{"formula": "AgPdAuIn", "sg": "P3m1", "xc": "GGA-PBEsol", "energy of formation [eV per atom]": -0.08}
{"formula": "ScInGaN3", "sg": "P3m1", "xc": "r²SCAN", "energy of formation [eV per atom]": -0.73}
{"formula": "BaSi4", "sg": "I4/mmm", "xc": "RPBE", "volume [Å³ per atom]": 22.7}
{"formula": "Rh3Cu", "sg": "P-6m2", "xc": "GGA-PBEsol", "elastic constant C13 [GPa]": 161.5, "elastic constant C33 [GPa]": 415.1, "elastic constant C44 [GPa]": 73.91, "Drude plasma energy (mean over directions) [eV]": 6.261, "Drude plasma energy (in the basal plane) [eV]": 6.658, "Drude plasma energy (along c) [eV]": 5.381}
{"formula": "Be2HgP2", "sg": "P-3m1", "xc": "WC", "density of states within about 0.2 eV of the Fermi level [states/eV per atom]": 0.231}
{"formula": "Be (beryllium)", "sg": "P63/mmc", "case": "at 2.5 GPa", "xc": "PBE+D3", "volume [Å³ per atom]": 7.4, "experimental value": "Be (P63/mmc) at ambient pressure: volume 8.11 Å³/atom (diffraction)"}
{"formula": "fluorite cadmium(II) fluoride", "case": "at 2.5 GPa", "xc": "WC", "mean electron mass [electron masses]": 0.37, "experimental value": "CdF2 (Fm-3m) at ambient pressure: electron mass 0.4 m_e"}
{"formula": "LiZnP (lithium zinc phosphide)", "sg": "F-43m", "xc": "HSE06@PBE", "calculated band gap [eV]": 1.91, "experimental value": "band gap 2.12 eV (95 K)"}
{"formula": "Ba2N (dibarium nitride)", "sg": "R-3m", "case": "+2.4% biaxial strain in the (0001) plane", "xc": "GGA-PBE", "density of states within about 0.2 eV of the Fermi level [states/eV per atom]": 0.579, "mean Fermi velocity [10⁵ m/s]": 2.891}
{"formula": "AlB2-type YB2", "sg": "P6/mmm", "case": "at 8 GPa", "xc": "PET-OMAD-S (machine-learned potential)", "volume [Å³ per atom]": 11.3, "experimental value": "YB2 (P6/mmm) at ambient pressure: volume 12.12 Å³/atom (diffraction)"}
{"formula": "SrAl2Si2", "sg": "P-3m1", "xc": "GGA-PBEsol", "lattice constant a [Å]": 4.173, "lattice constant c [Å]": 7.321, "density [g/cm³]": 2.974, "mean distance to the nearest neighbour [Å]": 2.641, "experimental value": "a = 4.19, c = 7.429 Å (trigonal CaAl2Si2-type, powder XRD)"}
{"formula": "rhombohedral perovskite potassium niobium oxide", "case": "+0.5% uniaxial strain along [0001]", "xc": "PET-OMAD-S (machine-learned potential)", "energy relative to the unstrained cell [meV/atom]": 0.202, "uniaxial stress, positive in tension [GPa]": 0.985}
{"formula": "L21 AlRu2Nb", "case": "at 12 GPa", "xc": "r²SCAN", "density of states within about 0.2 eV of the Fermi level [states/eV per atom]": 0.053}
{"formula": "delafossite CuInO2", "sg": "R-3m", "case": "at 1.5 GPa", "xc": "GGA-PBEsol", "remark": "without LO-TO splitting", "top optical phonon [cm⁻¹]": 670, "experimental value": "CuInO2 (3-layer polytype, R-3m) at ambient pressure: highest zone-centre phonon 678 cm⁻¹ (powder, Raman)"}
{"formula": "Zn2CaP2", "sg": "P-3m1", "xc": "RPBE+D3", "calculated smallest direct gap [eV]": 1.144}
{"formula": "hexagonal lanthanum(III) chloride", "xc": "HSE", "calculated smallest direct gap [eV]": 5.735, "experimental value": "optical gap 6.53 eV (10 K, luminescence excitation spectrum)"}